ZrSeS4 [P2/m, monoclinic] by r²SCAN+D3(BJ) → calculated smallest direct gap 1.247 eV
AlInP2 [P-4m2, tetragonal], under biaxial strain of -3% in the (100) plane by GW (G0W0@HSE06) → calculated smallest direct gap 1.940 eV [expt.: Al0.5In0.5P (alloy, F-43m): smallest direct gap = 2.69 eV (film, 5 K)]
Zr3Se4Te2 [P-3m1, trigonal], in the Sn3Se4Te2 lattice by r2SCAN (remark: doubtful: the gap is so narrow that the bands may be crossed or inverted) → calculated smallest direct gap 0.463 eV
Bi2O2Se [I4/mmm, tetragonal], under biaxial strain of +1.5% in the (110) plane by HSE06 → calculated smallest direct gap 2.020 eV, energy relative to the unstrained cell 4.017 meV/atom, mean in-plane stress, positive in tension 2.452 GPa
GaAsO4 [C2221, orthorhombic], in the GaPO4 lattice by PBE0 → calculated smallest direct gap 6.267 eV
Zn2HgCdS4 [I-42m, tetragonal] by DD-r²SCANH → calculated smallest direct gap 2.379 eV
HgMoO4 [C2/c] by HISS → calculated smallest direct gap 4.742 eV
NiAs-type MgTe [P63/mmc, hexagonal], under biaxial strain of +1.5% in the (0001) plane by LDA → calculated smallest direct gap 1.368 eV [expt.: unstrained MgTe (F-43m): band gap = 3.5 eV (quoted in the Experimental column of Table 1)]